DFT results

vanadium indium nitride V3InN4 (Pm-3m, #221); LDA (remark: not the ground state); density of electronic states g(E) within roughly 0.2 eV on either side of the Fermi level 0.903 states/eV per atom; spin polarization near the Fermi level 42.32 %; largest on-site spin moment 0.785 μB
demicheleite-(Cl) (BiSCl) (Pnma), +3% uniaxial strain along [001]; PET-OMat-S+D3(BJ) (machine-learned potential); mean atomic volume 25.5 Å³/atom; vs experiment: unstrained BiSCl (Pnma): volume 25.79 Å³/atom (diffraction)
potassium fluoride (Fm-3m, #225); PBEsol; mean atomic volume 18.8 Å³/atom; vs experiment: volume 19.11 Å³/atom (diffraction)
diantimony tritelluride (R-3m, #166), +1% (0001) biaxial strain; PET-MAD-S 1.6+D3(BJ) (machine-learned potential) (remark: without LO-TO splitting); highest optical phonon frequency at Γ 176 1/cm; vs experiment: unstrained Sb2Te3 (rhombohedral layered tetradymite type, R-3m): highest zone-centre phonon 165.3 cm⁻¹ (single crystal, 300 K, Raman spectroscopy)
intermetallic Ag2PdSn (Pmmn, #59); PET-OMat-S (machine-learned potential); mean atomic volume 18.2 Å³/atom
intermetallic FeCoPtNi (Pmmm, #47), -1% (001) biaxial strain; PBEsol; magnetic moment 1.37 μB/atom; vs experiment: unstrained Fe0.25Co0.25Ni0.25Pt0.25 (alloy, Fm-3m): saturation moment per atom 1.456 μB (50 K, isothermal magnetization curve)
vanadium cobalt arsenide V9Co2As4 (P4/mbm, #127); PBE; lattice parameter a 11.11 Å; unit-cell parameter c 3.339 Å
HfSSe (P21/m, #11), +0.8% [001] uniaxial strain; r2SCAN+rVV10; mean atomic volume 24.0 Å³/atom
Ti2SiGe3 (C222), -1% biaxial strain in the (001) plane; PBE (remark: doubtful: the average over energy may be far from the value at the Fermi level itself, and can even change the other way); density of electronic states g(E) within roughly 0.4 eV on either side of the Fermi level 0.354 states/eV per atom
artroeite (H2PbAlO2F3), +2.4% biaxial (001) strain at constant perpendicular cell length; HSE06@PBE; theoretical bandgap energy 5.84 eV
SnGeO4 (I41/a, #88); PBE; mean atomic volume 10.8 Å³/atom
calcium strontium tin oxide CaSrSn2O6 (P4/mmm, #123); PET-OMAD-S (machine-learned potential); lowest Γ-point phonon frequency excluding acoustic modes (imaginary reported as negative) -205.2 1/cm
ZnGeN2 (R3m); LDA (remark: doubtful: it includes the strain energy of another functional's geometry); ΔHf -0.30 eV per atom
CdGaGeH (P3m1); WC; density of electronic states g(E) within roughly 0.2 eV on either side of the Fermi level 0.253 states/eV per atom; average band velocity magnitude at EF 9.304 10⁵ m/s
ZnO (P42/mnm); WC; mean atomic volume 12.5 Å³/atom; vs experiment: ZnO (P63mc): volume 11.90 Å³/atom (293 K, diffraction)
hafnium zirconate (P-4m2, #115), +1% (001) biaxial strain; PBE; mean atomic volume 11.6 Å³/atom